DFT results

According to GGA-PBEsol, CuBS2 [I-42d] has a formation energy per atom of -0.42 eV atom⁻¹.

At the HSE06 hybrid DFT level, Tl2Te3 [C2/c] shows a computed bandgap energy of 0.91 eV. Measurements on it find a band gap of 0.7 eV (single crystal, conductivity and Hall effect).

At the HSE06 hybrid DFT level, YInN2 [Pna21] shows a smallest vertical energy difference, up to 5 eV, between the electron band and the next band near the conduction band edge in HSE06 of 1.73 eV.

At the band alignment in G0W0 (on r2SCAN's bands) level, the Ga2SiTe(110) surface [I-42d] shows an IP (G0W0) of 5.56 eV, an E_vac − E_CBM (G_0W_0) of 4.01 eV, a G0W0 driving force for photocatalytic hydrogen evolution at pH 7 of 0.02 eV, an O₂/H₂O redox energy at pH 7 relative to the G0W0 quasiparticle VBM of 0.30 eV and a lower of the G0W0 driving forces for HER and OER on the most stable facet at pH 7 of 0.02 eV.

At the r2SCAN meta-GGA level, CoGa2F9 [C2/m] shows a D_calc of 3.80 g/cm3, a signed distance to the hull of all other phases (positive above) of 40 meV per atom and a cohesive energy (E_coh) of 4.14 eV atom⁻¹.

At the revTPSS level, Sc4CN [C2/m] shows a formation energy per atom of -0.98 eV atom⁻¹.

At the HSE06 hybrid DFT level, Lu2Mo4O15 [P21/c] shows a volume per atom of 15.8 Å³/atom.

At the r2SCAN meta-GGA level, La3In5O12 [Ia-3d] shows a D_calc of 6.58 g/cm3, a signed distance to the hull of all other phases (positive above) of 46 meV per atom and a cohesive energy (E_coh) of 5.41 eV atom⁻¹.

According to HSE06 hybrid DFT, YMoN2 [P2/c] has a computed minimum vertical gap between the valence and conduction bands of 1.29 eV.

According to BEEF-vdW, on RPBE's structures, the Ti2Be2Ga(110) surface [P4/mbm] (slab: large) has a H adsorption energy (BEEF-vdW) of -1.07 eV.

At the r2SCANh level, Ag8MgAs7Se16 [P-1] shows a D_calc of 6.09 g/cm3 and a signed distance to the hull of all other phases (positive above) of 71 meV per atom.

At the r2SCAN+U level, MnVO4 [Imma] shows a modulus of rigidity (G) of 72 GPa and a Young's modulus of 182 GPa.

According to r2SCAN+rVV10, the 2H-cadmium iodide(0001) surface (against: CdTe) has an E_vac − E_VBM (semilocal DFT) of 6.59 eV and an electron affinity Eea calculated with a semilocal XC functional of 3.84 eV.

According to the study of a defect (r2SCAN, against HSE06's band edges), a substitutional zirconium impurity at the tellurium site (Zr_Te) in Bi2TeO6 [Cmce] has a defect formation enthalpy at mid-gap EF under the growth conditions most favourable to the defect of 1.55 eV.

At the r2SCAN+rVV10 level, P4Se4 [P21/c] shows a formation energy per atom of -0.04 eV atom⁻¹.

According to r2SCAN meta-GGA, CaTi2O5 [Pmmn] has a formation energy per atom of -3.40 eV atom⁻¹.